Calculated properties

compound, symmetry, system, method, remark, result, observed
Heusler TiCo2Mn, Fm-3m, "(110) surface, 4.1 Å film", PW91, doubtful, work function Φ 4.31 eV, -
Si4GeSn3, P2, "Bi substituting for Si (site 1 of 3), 6.25% Bi", r²SCAN, -, a 5.940 angstrom; b 5.929 angstrom; unit-cell parameter c 5.961 angstrom; average distance from the impurity site to the 4 nearest atoms 2.798 angstrom; change in average atomic volume 2.809 %, -
TaWS2Se2, P3m1, "I replacing Se (next to 3 W), 1 in 8", PET-OMat-S (machine-learned potential), doubtful: it includes the strain energy of another functional's geometry, substitution energy 1.56 eV, -
low cristobalite (silica), -, "(001) surface, 5.3 Å film", HSE06@PBE, -, calculated minimum direct band gap 5.309 eV, "bulk SiO2 (P42/mnm): optical gap 8.75 eV (single crystal, 290 K, optical absorption threshold)"
InGa2AsSb2, P3m1, "(11-20) surface, 6.5 Å film", PBE+D3(BJ), -, ionization potential (IP) 4.66 eV, -
NbWSe4, C2/m, "sheet, 2 layers", PBE+D3(BJ), -, work function Φ 5.40 eV, -
InGaAs2, P3m1, -, GGA-PBEsol, doubtful: it includes the strain energy of another functional's geometry, enthalpy of formation -0.21 eV per atom, -
zincblende aluminum arsenide(110) surface, -, 10.0 Å film, GGA-PBE, -, ionization potential (IP) 5.32 eV, AlAs (F-43m): ionisation energy 6 eV
Sc9Al9SN17, P31m, -, GGA-PBEsol, -, maximum spin magnetic moment on a single atom 0.325 μ_B, -
PtNi3Al4(110) surface, P4/mmm, 4.1 Å film, DFT-LDA, -, calculated bandgap 0.00 eV, -
K2Na3Ag3Se4, Cm, -, mBJ, -, calculated bandgap 2.27 eV, -
CdSnSb2(11-20) surface, R3m, 7.1 Å film, GGA-PBE, -, specific surface energy 0.34 J m-2, -